First-principles data

Formula, Symmetry, System, Method, Result, measured
V3NbO8, "Amm2, No. 38", -, DFT-HSE06, largest atomic moment 1.49 μB; magnetisation 0.37 T; lead of parallel spins over the best other order 3 meV per magnetic atom, -
TlCoF5, C2/c, -, DFT-r2SCAN, largest atomic moment 2.58 μB; magnetisation 0.00 T; lead of parallel spins over the best other order -18 meV per magnetic atom, -
TiCu4Se4, "I-42m, No. 121", -, DFT-HSE06, computed least direct gap 2.47 eV; computed band gap with spin-orbit coupling 2.04 eV, "TiCu4Se4 (cubic, sulvanite-related 2x2x2 superstructure, F-43c): smallest direct gap = 1.31 eV (powder, diffuse reflectance), band gap = 1.15 eV (film, spectroscopic ellipsometry)"
GaAl3Sb4, P-43m, -, r²SCAN+rVV10, density 4.56 g/cm³; energy above competing phases 2 meV/atom; cohesive energy 3.41 eV/atom, -
Ga4Ni4Y3, "I-43m, No. 217", -, DFT-r2SCAN, bulk modulus 110 GPa, -
Al4Mo3Si2 (1 3 1), "C2, No. 5", -, DFT-r2SCAN, surface energy 2.1 J/m2, -
ScBiO4, "P2/c, No. 13", -, DFT-HSE06, net magnetic moment 0.0 μB/atom, -
Mo3Y2Ge4 (0 0 1), "Pnma, No. 62", -, DFT-r2SCAN, surface energy 1.7 J/m2, -
ZrScN2, "R-3m, No. 166", spin-orbit: if heavy, "phonons alone in r²SCAN, at 300 K", "phonon-limited resistivity at 300 K 13.47 μΩ cm; mean free path of electrons at 300 K in r2SCAN, with any correction for spin-orbit coupling 8.0 nm", -
ThB4O8, C2/c, -, DFT-HSE06, computed least direct gap 7.04 eV; density 5.97 g/cm³; energy above competing phases -5 meV/atom, -
Fe8Co2Ga, C2/m, -, DFT-r2SCAN, density 8.13 g/cm³; energy above competing phases 45 meV/atom; cohesive energy 4.60 eV/atom; states at Fermi level 0.45 per eV per atom, -
AuNiHf, "Pnma, No. 62", start: r²SCAN, G0W0@r²SCAN, lifetime of electrons at 2 eV by G0W0 6.7 fs; inelastic mean free path of electrons at 2 eV by G0W0 1.7 nm; lifetime of holes at 2 eV by G0W0 5.6 fs; inelastic mean free path of holes at 2 eV by G0W0 0.6 nm; inelastic mean free path of electrons at 5 eV by G0W0 0.5 nm, -
pyrite-type PdSb2, -, -, "r²SCAN+rVV10, from the Fermi surface", mean plasma frequency 2.85 eV, -
MoSnO4, "I41md, No. 109", -, DFT-r2SCAN, width of the hyperbolic range of photon energy 0.00 eV; chroma C* 10; lightness L* 42; redness a* -3; yellowness b* -9; share of sunlight that a flat surface absorbs 81 %, -
MgSc2Si2 (2 2 1), "P4/mbm, No. 127", -, DFT-r2SCAN, surface energy 1.5 J/m2, -
α-Mg3Sb2, -, -, r²SCAN+rVV10, net magnetic moment 0.0 μB/atom, -